DFT results

## ZnB2O4 (I-4)
r²SCAN results
average volume per atom: 8.3 Å^3/atom

## trigonal Ni$_{3}$GeSi$_{5}$ (P3m1)
r²SCAN results
average volume per atom: 13.4 Å^3/atom

## monoclinic NaBaLaWO$_{6}$ (Pc)
HSE results
average volume per atom: 14.2 Å^3/atom

## cubic Mg$_{15}$MnSe$_{16}$ (magnesium manganese selenide) (Im$\bar{3}$m)
r²SCAN results
average volume per atom: 20.5 Å^3/atom

## triclinic Rb$_{32}$AcTi$_{7}$O$_{31}$F (P1)
r²SCAN results
average volume per atom: 21.9 Å^3/atom

## RhNbO4 (Pna21)
HSEsol results
average volume per atom: 10.6 Å^3/atom

## Mn2Co8Ir10B (P63/mmc)
r²SCAN results
average volume per atom: 13.0 Å^3/atom

## hexagonal LaRh intermetallic (P6$_{3}$/mmc)
r²SCAN results
average volume per atom: 24.8 Å^3/atom

## tetragonal TaPd$_{2}$Cu intermetallic (P4/mmm)
r²SCAN results
average volume per atom: 14.7 Å^3/atom

## cubic ordered Sn$_{0.5}$Si$_{0.5}$ (F$\bar{4}$3m)
r²SCAN results
average volume per atom: 27.2 Å^3/atom

## triclinic SbB$_{7}$O$_{12}$ (P1)
r²SCAN results
average volume per atom: 11.8 Å^3/atom

## monoclinic NaSiSe$_{2}$ (P2/m)
r2SCAN+rVV10 results
average volume per atom: 25.1 Å^3/atom

## Sr7Cu24PdO32 (Cmm2)
r2SCAN+U results
average volume per atom: 13.2 Å^3/atom

## tetragonal Cs$_{2}$Ba$_{4}$Sc$_{20}$Hf$_{2}$Ge$_{6}$N$_{17}$ (I4/mmm)
r²SCAN results
average volume per atom: 17.8 Å^3/atom

## Ta19Pt3Zn8 (Cm)
r²SCAN results
average volume per atom: 16.4 Å^3/atom

## monoclinic TiSi$_{2}$O$_{6}$ (C2)
r2SCAN+U results
average volume per atom: 14.3 Å^3/atom

## hexagonal Sc$_{3}$GeN$_{2}$ (P6$_{3}$/mmc)
r²SCAN results
average volume per atom: 14.0 Å^3/atom

## In3SnTe3I2 (P3m1)
r2SCAN+rVV10 results
average volume per atom: 37.4 Å^3/atom

## cubic NaSr$_{3}$SiS$_{3}$ (I$\bar{4}$3m)
r²SCAN results
average volume per atom: 26.9 Å^3/atom

## tetragonal Al$_{2}$PI$_{2}$Br (I$\bar{4}$2d)
PBE0 results
average volume per atom: 32.0 Å^3/atom

## Mg4Ta6Mo6InGeC9 (Cm)
r²SCAN results
average volume per atom: 13.9 Å^3/atom

## CaCuF4 (I4/mcm)
r²SCAN results
average volume per atom: 12.4 Å^3/atom
experiment: volume 12.43 Å³/atom (diffraction)

## monoclinic K$_{2}$InCr$_{2}$HfSe$_{8}$ (C2)
r²SCAN results
average volume per atom: 27.7 Å^3/atom

## trigonal ordered CdTe$_{0.5}$Se$_{0.5}$ (P3m1)
r2SCAN+rVV10 results
average volume per atom: 31.4 Å^3/atom